At the SevenNet-l3i5+D3(BJ) (machine-learned potential) level, SrZnC2O6 (R-3, No. 148) shows a volume per atom of 11.8 Å3/atom.
According to DFT (PBEsol), Na3TeF (Pm-3m) (+3.6% uniaxial strain along [111]) has a lowest optical-branch frequency at the BZ center (negative for an imaginary mode) of 89.73 cm⁻¹, an average high-frequency dielectric constant of 4.168, a direction-averaged n(0) of 2.042 and an extraordinary minus ordinary refractive index of 0.030.
According to SevenNet-0 (machine-learned potential), Mg2GeO4 (I-42d) has a C44 of 57.89 GPa, a highest Gamma-point phonon wavenumber of the calculated cell of 743.6 cm⁻¹ and a Hill-averaged Poisson ratio of 0.318.
At the r2SCAN+rVV10 level, Mg2AuRh (P4/mmm) shows a ΔE_f of -0.58 eV atom⁻¹.
According to r2SCAN+D3(BJ), LaLuO3 (P-6m2, No. 187) has a volume per atom of 19.8 Å3/atom.
According to hybrid DFT (HSE06), Ta3W5 (P4/mmm) has a ΔE_f of -0.12 eV atom⁻¹.
At the HISS level, HfNiCuSi2 (I-4m2) shows a calculated E_g of 0.00 eV.
At the DFT (PBEsol) level, GeO2 (Pnma) shows a volume per atom of 12.2 Å3/atom. When GeO2 (P42/mnm) is measured, the volume is 9.20 Å³/atom (diffraction).
At the r2SCAN+rVV10 level, CrIr5 (Cmmm, No. 65) (lattice parameters set to CrCu5 values) shows an electronic DOS in a window of about ±0.2 eV centered on the Fermi energy of 0.707 states/eV per atom.
At the rev-vdW-DF2 level, SiCl4 (I-42m, No. 121) shows a calculated E_g of 5.40 eV.
According to DFT (r2SCAN), Cs2RbNa3As2 (R-3m) (remark: doubtful) has a harmonic mean of the directional hole effective masses of 2.006 m0.
At the PET-OMAD-S (machine-learned potential) level, Cs2MgSiS4 (I-42m, No. 121) (remark: without LO-TO splitting) shows an ω_max(Γ) of 493 cm⁻¹.
According to PET-OMat-S (machine-learned potential), TiPdGe (F-43m, No. 216) (+0.75% (110) biaxial strain) has an E_strained − E_unstrained of 1.396 meV per atom and a ⟨σ_∥⟩ (tension positive) of 1.666 GPa.
At the r2SCAN+D3(BJ) level, RbLi2Bi (Fm-3m, No. 225) shows a calculated E_g of 1.27 eV.
At the WC level, AgCu5 (P4/mmm, No. 123) (ε_[110] = -0.75%, uniaxial) shows a volume per atom of 12.2 Å3/atom.
At the MACE-MPA-0 (machine-learned potential) level, B2 CoGa (Pm-3m) (+3% biaxial strain in the (111) plane) shows an E_strained − E_unstrained of 21.48 meV per atom and a ⟨σ_∥⟩ (tension positive) of 8.995 GPa.
According to DFT (r2SCAN), Fr2AsCl5 (I4mm, No. 107) (remark: doubtful: two programs disagree under PBEsol) has an extraordinary minus ordinary refractive index of -0.121.
At the SG4 level, HfTaWMo (Cmm2) shows a volume per atom of 17.1 Å3/atom.
At the PET-OMat-S (machine-learned potential) level, Co2Pd5Pt (I4/mmm, No. 139) shows a polycrystalline shear modulus in the Voigt-Reuss-Hill approximation of 67.13 GPa, a Young's modulus E in the Hill approximation of 176.8 GPa, a highest Gamma-point phonon wavenumber of the calculated cell of 241.4 cm⁻¹, a Hill-averaged Poisson ratio of 0.316, an aggregate compressional wave velocity V_P of 4.533 km s⁻¹ and a transverse sound velocity v_t of the polycrystalline aggregate of 2.349 km s⁻¹.
At the PET-OMat-S (machine-learned potential) level, Zr3As (Pm-3n, No. 223) shows a lowest optical-branch frequency at the BZ center (negative for an imaginary mode) of 61.86 cm⁻¹.
According to DFT (PBEsol), MgWO4 (I41/a, No. 88) has a highest Gamma-point phonon wavenumber of the calculated cell of 879.6 cm⁻¹.
At the DFT (PBEsol) level, Ba3SiO (Imma, No. 74) shows a volume per atom of 29.5 Å3/atom.
According to hybrid DFT (HSE06), LaYCuZn (F-43m, No. 216) has an electronic DOS in a window of about ±0.2 eV centered on the Fermi energy of 0.649 states/eV per atom, a mean carrier speed at the Fermi energy of 4.644 10⁵ m/s, a polycrystalline shear modulus in the Voigt-Reuss-Hill approximation of 29.61 GPa, a Young's modulus E in the Hill approximation of 75.57 GPa, a C11 of 93.78 GPa and a C12 of 37.44 GPa.
At the hybrid DFT (HSE06) level, ordered Ga1.5Al0.5NAs (P3m1, No. 156) shows an electronic DOS in a window of about ±0.2 eV centered on the Fermi energy of 0.087 states/eV per atom.